{"compound": "ThMgAsN", "space_group": "R-3m", "method": "DFT (r2SCAN)", "volume per atom [Å^3/atom]": 20}
{"compound": "Ti2GaLiO6", "space_group": "R3, rhombohedral", "method": "DFT (r2SCAN)", "volume per atom [Å^3/atom]": 10}
{"compound": "BiInS3", "space_group": "Pnma", "method": "DFT (r2SCAN)", "volume per atom [Å^3/atom]": 25}
{"compound": "ZnTc16Zr4Sc3", "space_group": "P3m1, trigonal", "method": "DFT (r2SCAN)", "volume per atom [Å^3/atom]": 17}
{"compound": "PbSnO3 (lead metastannate)", "space_group": "R-3, rhombohedral", "measured": "PbSnO3 (Fd-3m): volume = 15.39 Å³/atom (diffraction)", "method": "r²SCAN+rVV10", "volume per atom [Å^3/atom]": 16}
{"compound": "orthorhombic lutetium nickelate", "measured": "LuNiO3 (P21/c): volume = 10.31 Å³/atom (diffraction)", "method": "DFT (r2SCAN)", "volume per atom [Å^3/atom]": 10}
{"compound": "V2PdCa2O8", "space_group": "P-1, triclinic", "method": "DFT (r2SCAN)", "volume per atom [Å^3/atom]": 13}
{"compound": "Hf3NH2", "space_group": "R-3m, rhombohedral", "method": "DFT-PBEsol", "volume per atom [Å^3/atom]": 12}
{"compound": "Ga2TlI3", "space_group": "P2_1/m, monoclinic", "method": "r²SCAN+rVV10", "volume per atom [Å^3/atom]": 34}
{"compound": "WTiC2", "space_group": "R-3m, rhombohedral", "method": "DFT (r2SCAN)", "volume per atom [Å^3/atom]": 10}
{"compound": "Ba2OsH6", "space_group": "Fm-3m", "method": "DFT (r2SCAN)", "volume per atom [Å^3/atom]": 15}
{"compound": "TlI2", "space_group": "P2_1/c, monoclinic", "method": "r²SCAN+rVV10", "volume per atom [Å^3/atom]": 42}
{"compound": "Ba2Te7O16", "space_group": "C2, monoclinic", "method": "PBE0", "volume per atom [Å^3/atom]": 18}
{"compound": "Sn2Be3P4Se", "space_group": "Cmc2_1, orthorhombic", "method": "DFT (r2SCAN)", "volume per atom [Å^3/atom]": 19}
{"compound": "Hf2IrCuSn2", "space_group": "P-4m2", "method": "DFT (r2SCAN)", "volume per atom [Å^3/atom]": 20}
{"compound": "Ni4ZnO8", "space_group": "Imm2, orthorhombic", "method": "r²SCAN+U", "volume per atom [Å^3/atom]": 10}
{"compound": "Sn2La2O5S2", "space_group": "I4/mmm, tetragonal", "method": "DFT (r2SCAN)", "volume per atom [Å^3/atom]": 18}
{"compound": "kagome-staircase nickel orthovanadate", "measured": "volume = 10.65 Å³/atom (diffraction)", "method": "r²SCAN+U", "volume per atom [Å^3/atom]": 11}
{"compound": "Ge2Sb2Te3", "space_group": "R-3m", "method": "rev-vdW-DF2", "volume per atom [Å^3/atom]": 28}
{"compound": "CaN4", "space_group": "I4/mmm, tetragonal", "method": "DFT (r2SCAN)", "volume per atom [Å^3/atom]": 13}
{"compound": "ordered Cd0.5Zn0.5As2", "space_group": "Pc, monoclinic", "method": "DFT (r2SCAN)", "volume per atom [Å^3/atom]": 25}
{"compound": "Ag2ScCa", "space_group": "P4/mmm, tetragonal", "method": "DFT-PBEsol", "volume per atom [Å^3/atom]": 22}
{"compound": "ZnSrTe2", "space_group": "I-42d, tetragonal", "method": "HSE06+D3", "volume per atom [Å^3/atom]": 31}
{"compound": "PtSn3S8", "space_group": "P-3m1", "method": "optB88-vdW", "volume per atom [Å^3/atom]": 22}